Simulation summary

DD-r2SCANH predicts that monoclinic K₄NiPdS₄ in C2/m, No. 12 ((001) biaxial strain, ε = -1.2%) has a computed lowest direct band-gap energy E_dir of 3.100 eV.

PBE0@PBE predicts that orthorhombic BaSrZr₂O₆ in Imm2, No. 44 ([100] axis strained uniaxially by -2%) has a computed lowest direct band-gap energy E_dir of 6.138 eV.

HSE06 predicts that tetragonal SnGe₄SiN₈ in I-4, No. 82 has a computed lowest direct band-gap energy E_dir of 3.311 eV.

HSE06 gives rhombohedral MgAl₂GeO₆ in R3, No. 146 a computed lowest direct band-gap energy E_dir of 6.568 eV.

HSE06+D3 predicts that triclinic C₅H₃BrN₂Se₂ in P1, No. 1 (under 4 GPa pressure) has a computed lowest direct band-gap energy E_dir of 3.161 eV and a harmonic mean of the directional hole effective masses of 1.248 m_e.

GW (G0W0@r2SCAN) gives C8H9NO in P-1 a computed lowest direct band-gap energy E_dir of 6.048 eV.

mBJ predicts that triclinic C₄H₆Cl₁₀Ge₄ in P-1, No. 2 has a computed lowest direct band-gap energy E_dir of 5.266 eV.

HSEsol+SOC gives monoclinic Cu₂ZnGeS₂Te₂ in C2, No. 5 ((001) biaxial strain, ε = +1.2%) a computed lowest direct band-gap energy E_dir of 0.920 eV.

r2SCAN gives O3-NaScO₂ (+6.75% [0001]/[1-100] shear strain) a computed lowest direct band-gap energy E_dir of 5.196 eV.

HSE06 gives orthorhombic molybdenum(VI) sulfide in Pnma, No. 62 ((001) biaxial strain, ε = +1.2%) a computed lowest direct band-gap energy E_dir of 1.962 eV.

r2SCANh predicts that orthorhombic C₂H₆Cl₅SeTa in Cmc2₁, No. 36 has a computed lowest direct band-gap energy E_dir of 3.247 eV.

GAM predicts that rhombohedral Rb₃TeO₃F₃ in R3, No. 146 has a computed lowest direct band-gap energy E_dir of 2.516 eV.

HSE06 gives monoclinic CsK₂TlCl₄ in P2/m, No. 10 a computed lowest direct band-gap energy E_dir of 5.010 eV and a median optical transition energy of 10.03 eV.

r2SCAN+D3(BJ) gives trigonal dibismuth triselenide in P-3m1, No. 164 a computed lowest direct band-gap energy E_dir of 0.764 eV. In experiments on Bi2Se3 (rhombohedral, R-3m), the band gap is 0.3 eV (single crystal).

PBEsol predicts that rhombohedral magnesium gallium sulfide in R3m, No. 160 has a computed lowest direct band-gap energy E_dir of 0.757 eV.

M06-SX gives YZrSbO6 in P312 a computed lowest direct band-gap energy E_dir of 5.513 eV.

HSE06 gives orthorhombic ordered SrSe₀.₂₅Te₀.₇₅ in Cmmm, No. 65 a computed lowest direct band-gap energy E_dir of 2.407 eV.

PBE0 gives CsCaClBr2 in Cmcm a computed lowest direct band-gap energy E_dir of 6.774 eV.

DSH predicts that tetragonal BaAl₂ZrO₆ in P4/mmm, No. 123 has a computed lowest direct band-gap energy E_dir of 4.270 eV.

HSE06 gives orthorhombic Ga₂TaSbO₈ in Cmmm, No. 65 (under 12 GPa pressure) a computed lowest direct band-gap energy E_dir of 3.808 eV.

HSE06 predicts that trigonal CaCu₂Se₂ in P-3m1, No. 164 (at the lattice parameters of CaCu₂S₂) has a computed lowest direct band-gap energy E_dir of 2.318 eV and a harmonic mean of the directional hole effective masses of 0.316 m_e.

GW (G0W0@r2SCAN) gives orthorhombic Li₈SnGeO₈ in Amm2, No. 38 (+3% [010]/[001] shear strain) a computed lowest direct band-gap energy E_dir of 5.992 eV and a median optical transition energy of 12.70 eV.

GLLB-SC predicts that orthorhombic elemental sulfur in Pnnm, No. 58 (under 1.5 GPa pressure) has a computed lowest direct band-gap energy E_dir of 3.412 eV.

GW (G0W0@r2SCAN) gives Ca3SiO in Imma (-1% uniaxial strain along [100]) a computed lowest direct band-gap energy E_dir of 0.928 eV. Experimentally, unstrained Ca3SiO (Imma) has a band gap of 0.87 eV (powder, diffuse reflectance).